DFT results

ordered Sc0.5Al0.5N [I4_1/amd] was studied in HSEsol, where its computed Eg (direct) equals 2.09 eV, its mass per unit volume equals 4.26 g cm⁻³ and its energy relative to the most stable decomposition products equals 192 meV per atom.
Experimentally, SiO2 (P42/mnm) has an optical gap of 8.75 eV (single crystal, 290 K, optical absorption threshold). SiO2 [Cc] was studied in r2SCAN meta-GGA, where its computed Eg (direct) equals 6.35 eV.
Within HSE06 hybrid DFT, LaHBr2 [P6_3/mmc] is found to have a computed Eg (direct) of 4.90 eV.
Within r2SCAN meta-GGA, RaV2H6 [Fd-3m] is found to have a computed Eg (direct) of 1.32 eV.
Within HSE06 hybrid DFT, La3SbSe3 [C2] is found to have a computed Eg (direct) of 0.91 eV.
SrCoO2 [I-42d] was studied in r2SCAN meta-GGA, where its computed Eg (direct) equals 1.64 eV.
As measured, As2O3 (monoclinic, P21/c) has a band gap of 4.0 eV. Within HSE06 hybrid DFT, As2O3 [Fdd2] is found to have a computed Eg (direct) of 4.80 eV.
AgFeOBr2 [C2/c] was studied in r2SCAN+U+rVV10, where its computed Eg (direct) equals 1.68 eV.
Bi3O2S3 [I4/mmm] was studied in HSE06 hybrid DFT, where its computed Eg (direct) equals 0.84 eV.
Within HSE06 hybrid DFT, Hg3Re2O8S2 [Cmce] is found to have a computed Eg (direct) of 4.98 eV, a computed SOC-corrected band gap of 4.90 eV, a mass per unit volume of 5.46 g cm⁻³ and an energy relative to the most stable decomposition products of -23 meV per atom.
Within r2SCAN meta-GGA, Ba3Hf2SnO9 [Immm] is found to have a computed Eg (direct) of 4.81 eV.
Within HSE06 hybrid DFT, CsLa2CuS4 [Cmcm] is found to have a computed Eg (direct) of 2.00 eV.